PBE+D3(BJ) predicts that Zr2Pt3Se10 in P-3m1 has a volume per atom of 21.7 Å3/atom. SevenNet-l3i5 (machine-learned potential) predicts that monoclinic ScCu2AlO4 in C2/m, No. 12 has a volume per atom of 11.6 Å3/atom. PET-OMat-S (machine-learned potential) predicts that HAsTe3 in R-3 has a volume per atom of 23.9 Å3/atom. PBEsol predicts that zincblende SnGe has a volume per atom of 28.5 Å3/atom. MACE-MPA-0 (machine-learned potential) gives β-FeB in Pnma (+1.2% biaxial strain in the (100) plane) a volume per atom of 7.9 Å3/atom. In the lab, unstrained FeB (Pnma) shows a volume of 8.23 Å³/atom (300 K, diffraction). PBE+U gives Li3Co4SnO8 in C2/m a volume per atom of 9.8 Å3/atom. PBEsol predicts that orthorhombic MnFe2Co in Pmmm, No. 47 has a volume per atom of 11.0 Å3/atom. PET-MAD-S 1.6 (machine-learned potential) predicts that orthorhombic Sr2BiTaO6 in Amm2, No. 38 (at 4.5 gigapascals) has a volume per atom of 15.3 Å3/atom. PBE+D2 gives Ag in Im-3m a volume per atom of 18.0 Å3/atom. In the lab, Ag (Fm-3m) shows a volume of 16.87 Å³/atom (diffraction). AM05 gives cubic Mn3InC in Pm-3m, No. 221 (in the ferromagnetic phase) a volume per atom of 11.5 Å3/atom. LDA predicts that tetragonal PbMn2GeO6 in P4mm, No. 99 has a volume per atom of 11.1 Å3/atom. PET-OMat-S (machine-learned potential) gives orthorhombic Na2MgSe2 in Ibam, No. 72 (-1.2% uniaxial deformation along [001]) a volume per atom of 26.0 Å3/atom. PBE+U gives orthorhombic MgMnAlO4 in Imma, No. 74 a volume per atom of 10.4 Å3/atom. LDA gives Al7P2As5 in R3m a volume per atom of 21.6 Å3/atom. GFN1-xTB (tight binding) gives trigonal In5AlP6 in P3m1, No. 156 a volume per atom of 25.6 Å3/atom. optB88-vdW predicts that Ca5ZnO6 in P-6m2 has a volume per atom of 15.9 Å3/atom. LDA predicts that trigonal SnGeO4 in P-3m1, No. 164 (under biaxial strain of -2% in the (0001) plane) has a volume per atom of 11.7 Å3/atom. PBEsol+D3(BJ) predicts that wurtzite AlAs has a volume per atom of 22.4 Å3/atom. As measured, AlAs (F-43m) has a volume of 22.67 Å³/atom (diffraction). SevenNet-l3i5+D3(BJ) (machine-learned potential) gives wurtzite InN (under biaxial strain of +0.5% in the (11-20) plane) a volume per atom of 15.9 Å3/atom. When unstrained InN (P63mc) is measured, the volume is 15.39 Å³/atom (diffraction). r²SCAN gives spinel MgTi2O4 (under biaxial strain of +2% in the (001) plane) a volume per atom of 11.1 Å3/atom. PET-OMAD-S (machine-learned potential) gives orthorhombic VMoGeSi3 in Amm2, No. 38 (at 1.5 gigapascals) a volume per atom of 13.2 Å3/atom. PBE+D3(BJ) gives trigonal Mo4S5Se3 in P3m1, No. 156 (under biaxial strain of +1% in the (0001) plane) a volume per atom of 18.5 Å3/atom. r²SCAN gives trigonal AlBN2 in P3m1, No. 156 a volume per atom of 8.2 Å3/atom. PBEsol predicts that A15 Zr3Au has a volume per atom of 20.2 Å3/atom. In the lab, it shows a volume of 20.64 Å³/atom (diffraction). PBEsol predicts that α-PbO2-type TiO2 (+0.5% uniaxial deformation along [001]) has a volume per atom of 10.2 Å3/atom. As measured, unstrained TiO2 (P42/mnm) has a volume of 10.41 Å³/atom (diffraction). PET-OMAD-S (machine-learned potential) predicts that hexagonal Mn3Ir in P6_3/mmc, No. 194 (-0.75% uniaxial deformation along [1-100]) has a volume per atom of 11.2 Å3/atom. PBEsol gives monoclinic W2MoGeSi5 in Cm, No. 8 (under biaxial strain of +3% in the (001) plane) a volume per atom of 14.3 Å3/atom. PET-OMAD-S (machine-learned potential) predicts that monoclinic Rb2Mg8YLuSb8 in C2/m, No. 12 (under biaxial strain of +2% in the (001) plane) has a volume per atom of 29.6 Å3/atom. PBE gives hexagonal Sc2Zn2CP2 in P-6m2, No. 187 a volume per atom of 17.2 Å3/atom. PET-OMat-S (machine-learned potential) gives monoclinic Sn2Si3 in Cm, No. 8 a volume per atom of 25.9 Å3/atom. LDA gives orthorhombic GeSi2 in Imma, No. 74 (at 3 gigapascals) a volume per atom of 20.0 Å3/atom. r²SCAN predicts that orthorhombic Cd2ZnSe3 in Imm2, No. 44 has a volume per atom of 26.6 Å3/atom.